Simulation summary

Within DFT-PBEsol, a neutral native I interstitial in ordered Cs₀.₅Li₀.₅I in P4/nmm, No. 129 (64-atom cell, from the pure elements) is found to have a formation enthalpy of 0.93 eV.
Ir3 Ru1 (1 1 1) in Pm3̄m, No. 221 (11.0 Å film) was studied in r²SCAN+SOC, where its surface energy per unit area equals 2.60 J/m^2.
Within PET-OMAD-S (machine-learned potential), ordered ScZr₀.₅Ti₁.₅NbC₄ in C2/m, No. 12 is found to have a Voigt–Reuss–Hill shear modulus of 156.8 GPa, a modulus of elasticity (Hill average) of 387.2 GPa, a highest zone-center phonon frequency of the computed cell of 735.0 cm^-1, a ΔH_mix relative to ScZr₂NbC₄ (Imma) and ScTi₂NbC₄ (Imma) of 25.32 meV/atom, a Poisson's ratio νH in the Hill approximation of 0.234 and a longitudinal sound velocity vl (polycrystalline) of 8.908 km s⁻¹.
Pd1 Ru1 V6 in Pm3̄, No. 200 was studied in WC, where its density of states within about 0.4 eV of the Fermi energy equals 0.980 states/eV per atom.
Ge1 S3 Si1 in P2₁/c, No. 14 was studied in DFT-HSE06, where its calculated electronic band gap equals 2.91 eV.
The (311) surface of purple plague (AuAl2) in Fm-3m (5.4 Å film) was studied in r²SCAN+SOC, where its workfunction equals 4.52 eV.
Within DFT-r2SCAN, a neutral Xe interstitial defect in Ge3 Pd1 Sr1 in I4mm, No. 107 (25-atom cell) is found to have a density of states within about 0.4 eV of the Fermi energy of 0.290 states/eV per atom.
Within PET-MAD-S 1.6 (machine-learned potential), At3 Ca1 Cs1 in Cmcm, No. 63 is found to have a Voigt–Reuss–Hill shear modulus of 5.90 GPa, a modulus of elasticity (Hill average) of 15.20 GPa and a Poisson's ratio νH in the Hill approximation of 0.288.
Co substituting for Ru in SrRu2SiP in I4mm (1 in 10) was studied in PET-OMat-S (machine-learned potential), where its energy of substitution equals 0.32 eV.
Within DFT (LDA), Sc substituting for Ta in monoclinic LaTaO4 in P21/c (1 in 4) (remark: doubtful: it includes the strain energy of another functional's geometry) is found to have an energy of substitution of 4.26 eV.
Ge6 Ta1 V2 (0 0 1) in C222, No. 21 (6.6 Å film) was studied in DFT-r2SCAN, where its density of states within about 0.2 eV of the Fermi energy equals 0.652 states/eV per atom, its spin polarisation near the Fermi level equals 10.75 % and its maximum site-projected spin moment equals 1.958 μB.
Within DFT-r2SCAN, Co2 Pt1 W1 (1 0 0) in I4̄m2, No. 119 (3.7 Å film) is found to have a calculated electronic band gap of 0.00 eV.
Within DFT-HSE06, a sheet of PbI2 in P3m1 (2 layers) is found to have a calculated lowest direct band-gap energy E_dir of 3.217 eV. In the lab, PbI2 (R-3m) shows a band gap of 2.8 eV (film, 2 layers, scanning tunnelling spectroscopy).
Ti at the Zr position (13-fold site) in Fe1 Sb2 Zr6 in P6̄2m, No. 189 (8.33% Ti) was studied in OFR2, where its density of states within about 0.4 eV of the Fermi energy equals 0.956 states/eV per atom.
Within MACE-MPA-0 (machine-learned potential), S at the Se position in Cs1 Hg2 In1 Se4 in I222, No. 23 (1 in 16) is found to have an energy of substitution of 0.06 eV.
Within MS0, a neutral W-on-Ir antisite in Ir1 O5 W1 in Amm2, No. 38 (28-atom cell) is found to have a density of states within about 0.4 eV of the Fermi energy of 0.309 states/eV per atom.
Within DFT-HSE06, I substituting for Se in Mg2CuGaSe4 in I-42m (1 in 20) is found to have a calculated largest spacing between adjacent energy levels near the Fermi level of 1.483 eV, a calculated highest occupied to lowest unoccupied eigenvalue gap of 0.278 eV, a net μ_spin per cell of 1 μB and a maximum site-projected spin moment of 0.258 μB.
A neutral N-on-C antisite in C1 N1 Ta4 in C2/m, No. 12 (36-atom cell) was studied in DFT-r2SCAN, where its average outward relaxation of the first-neighbor shell around the defect equals 0.003 Å and its maximum host-atom displacement Δr_max equals 0.007 Å.
Ge1 I3 In1 (1 1 0) in Cmcm, No. 63 (12.4 Å film) was studied in vdW-DF3-opt1 (remark: doubtful: it includes the strain energy of another functional's geometry), where its surface energy per unit area equals 0.26 J/m^2.
Within DFT-r2SCAN, Br at the O position in cristobalite-type germanium dioxide in P4₁2₁2, No. 92 (1 in 16) is found to have a calculated largest spacing between adjacent energy levels near the Fermi level of 1.961 eV and a calculated highest occupied to lowest unoccupied eigenvalue gap of 1.088 eV. When undoped GeO2 (amorphous) is measured, the optical gap is 5.6 eV (absorption edge, fused glass).
Al at the Si position (next to 3 Hf, 1 Si and 5 Ti) in Hf2 Si4 Ti3 in P2₁/c, No. 14 (6.25% Al) was studied in DFT-r2SCAN, where its density of states within about 0.4 eV of the Fermi energy equals 0.591 states/eV per atom.
Within DFT-HSE06, In1 Nb1 Ti2 (1 1 0) in Fm3̄m, No. 225 (11.6 Å film) is found to have a density of states within about 0.2 eV of the Fermi energy of 0.710 states/eV per atom.
MgSnSi2O6 in C2/c was studied in DFT (LDA), where its calculated lowest direct band-gap energy E_dir equals 3.283 eV.
Ag4 Al1 Au1 (0 1 0) in Cmmm, No. 65 (18.8 Å film) was studied in DFT-r2SCAN, where its surface energy per unit area equals 1.11 J/m^2.